DFT results

formula	space group	case	functional	remark	result	experiment
M-YTaO4	C2/c	-	HSE06	-	theoretical width of the largest electronic gap close to EF 5.703 eV; theoretical energy separation between the highest filled and lowest empty states 5.703 eV	optical gap 5.0 eV (single crystal, absorption edge from Tauc plots of polarized transmittance)
Sc4Ru2ZnGa	R-3m	-	HSE06	-	theoretical band gap 0.00 eV	-
La6As2SbBi3	P-1	phosphorus replacing bismuth (P_Bi) (site 2 of 2), on 1 of 9 sublattice sites	LDA	-	DOS near EF (about ±0.4 eV) 0.202 states/eV per atom	-
Al2PSb	I-42d	As substituting for Sb, 1 in 16	HSE06	-	unit cell dimension a 5.807 Å; unit cell dimension c 11.53 Å; mean dopant–neighbour distance over the 4 closest atoms 2.500 Å; ΔV_atom/V_atom -0.740 %	-
MgZr2In5	Pbam	lead replacing indium (Pb_In) (site 2 of 3), on 1 of 20 sublattice sites	r²SCAN	-	unit cell dimension a 6.290 Å; b lattice parameter 12.61 Å; unit cell dimension c 4.448 Å; mean dopant–neighbour distance over the 12 closest atoms 3.177 Å; ΔV_atom/V_atom 0.991 %	-
Cu2Ni3Sn2	Cm	-	r²SCAN	-	DOS near EF (about ±0.2 eV) 0.614 states/eV per atom	-
Ra2YOsO6	Fm-3m	potassium replacing radium (K_Ra), on 1 of 8 sublattice sites	PBEsol	not the ground state; doubtful: the moment doesn't fit the electron count, so bands are partly filled on this k-mesh	DOS near EF (about ±0.4 eV) 0.344 states/eV per atom; electron spin polarization in an energy window around EF 41.43 %; cell spin magnetic moment 9.819 μB; largest on-site spin moment 1.189 μB	-
Sn2Pt3S3Se7	P3m1	neutral S-on-Se antisite (site 3 of 7), 45-atom cell	rVV10	-	DOS near EF (about ±0.4 eV) 0.184 states/eV per atom	-
Y3GeTe2	C2/m	Hf substituting for Y (site 2 of 2), 1 in 18	HSE06	doubtful: it includes the strain energy of another functional's geometry	ΔE_sub 2.07 eV	-
Hf2S3Se	P-3m1	-	PET-OMat-S+D3(BJ) (machine-learned potential)	-	ΔEf -1.61 eV/atom	-
K4ThO4	C2/m	-	PBEsol	-	theoretical width of the largest electronic gap close to EF 1.468 eV; theoretical energy separation between the highest filled and lowest empty states 1.468 eV	-
Ag2CuInSe4	I-42m	-	rMS-RPBEl	doubtful: it includes the strain energy of another functional's geometry	ΔEf -0.08 eV/atom	-